compound, symmetry, system, theory, computed smallest valence-to-conduction band gap at the same k-point [eV], experiment
pyrite-type SnO2, Pa-3, -, PBE+D3, 0.334, SnO2 (P42/mnm): band gap = 3.5 eV (n-type electrode)
pyrite FeS2, Pa-3, -, PBE, 0.364, -
MgGeN2, P3m1, "(11-20)-oriented surface, 4.8 Å film", HSE06@PBE, 2.027, "MgGeN2 (Pna21): band gap = 4.28 eV (film, optical transmittance)"
GeSb2SeTe3, R3m, "ultrathin sheet, 1 layer", PBE, 0.522, -
Bi2SSeTe, R3m, "sheet, 1 layer", HSE06@PBE, 1.913, -
InSe, Pnnm, -, PBE, 1.205, InSe (layered): smallest direct gap = 1.42 eV (optical)
orthorhombic ZnGeN2, Pna2_1, "(010)-oriented surface, 13.0 Å film", HSE06@PBE, 2.825, bulk ZnGeN2 (Pna21): band gap = 3.2 eV
NaInSeTe, C2/m, "(100)-oriented surface, 8.0 Å film", HSE06@PBE, 2.637, -
6H-CdI2, P3m1, -, PBE+D3(BJ), 2.440, "CdI2 (P63mc): smallest direct gap = 3.8 eV (at an unstated temperature, by optical reflectivity, on a single crystal)"
SnSi2C3, Imm2, -, rSCAN, 1.486, -
CdTe, -, "(110) film, about 9 Å thick, with S for the outermost Te", PBE, 0.965, -
HfTiO4, P2_1, "(001)-oriented surface, 5.0 Å film", PBEsol, 2.792, -